Simulation summary

| Crystal | Symmetry | System | Method | Remark | E_vac − E_F [eV] | measured |
|---|---|---|---|---|---|---|
| TaMo(100) surface | Cmmm | t_film = 8.0 Å | DFT (r2SCAN) | - | 3.86 | - |
| CoAl(001) surface | C2/m | t_film = 7.8 Å | DFT (r2SCAN) | doubtful | 4.51 | - |
| HfIr3 | - | (111) film, about 9 Å thick, with V for the outermost Hf | revPBE | - | 4.58 | - |
| FeB-type YNi(010) surface | - | t_film = 10.3 Å | DFT-PBE | - | 3.31 | - |
| ordered NbAs₀.₅P₀.₅(010) surface | Imm2 | t_film = 5.1 Å | PBE+rVV10L | - | 4.47 | - |
| VSnS4 | C2/m | sheet, 1 layer | PBE+D3(BJ) | - | 5.95 | - |
| PdCoO₂ delafossite(101̄0) surface | - | t_film = 6.6 Å | DFT (r2SCAN) | - | 5.01 | PdCoO2 (R-3m): work function 7.8 eV (single crystal, (0001) face, scanning tunnelling microscopy) |
| Th2S3-type Ti₂O₃(100) surface | Pnma | t_film = 11.8 Å | DFT-PBE | - | 4.56 | Ti2O3 (R-3c): work function 3.9 eV (single crystal, (10-12) face, UHV cleaved) |
| Mg₂Sn₂As₃(112̄0) surface | R3m | t_film = 4.0 Å | DFT (LDA) | - | 4.95 | - |
| TaNbN2 | P-6m2 | (11-20) surface, 6.0 Å film | DFT-PBE | - | 3.90 | - |
| NiCuAl₂(110) surface | P4/mmm | t_film = 6.2 Å | DFT-PBEsol | - | 4.72 | - |
| FeRh₂Ni(112̄0) surface | P6̄m2 | t_film = 7.8 Å | revPBE | doubtful | 4.35 | - |
| Co(111) surface | Fm3̄m | t_film = 6.0 Å | DFT (LDA) | - | 5.21 | Co (fcc, Fm-3m): work function 5 eV |
| CoFe(010) surface | Imma | t_film = 7.9 Å | DFT-PBEsol | - | 4.95 | - |
| AgAl(112̄0) surface | R3̄m | t_film = 7.3 Å | DFT-PBEsol | - | 4.43 | - |
| PdNiSi(101̄0) surface | P6̄2m | t_film = 5.3 Å | DFT-PBE | - | 4.66 | - |